Computed values

MgHfSb (P4/nmm) | r2SCAN meta-GGA | mean atomic volume 22.7 Å^3/atom
tetragonal TiAcKO$_4$ (P4/nmm) | r2SCAN meta-GGA | mean atomic volume 14.8 Å^3/atom
monoclinic C$_7$H$_7$MnN$_7$O (Cc) | r2SCAN+rVV10 | mean atomic volume 10.5 Å^3/atom [lab value: volume 11.00 Å³/atom (100 K, diffraction)]
C8H16N4S2 (P-1) | r2SCAN+rVV10 | mean atomic volume 9.1 Å^3/atom
rhombohedral Mn$_3$HgCl$_8$ (R$\bar{3}$m) | r2SCAN+U+rVV10 | mean atomic volume 23.6 Å^3/atom
CeCl8Fe2 (C2/m, no. 12) | r2SCAN+U+rVV10 | mean atomic volume 27.1 Å^3/atom
TaNiRuCu (Pmmm) | r2SCAN meta-GGA | mean atomic volume 13.2 Å^3/atom
TlTiSn2Cl8 (P-1) | r2SCAN+U+rVV10 | mean atomic volume 26.5 Å^3/atom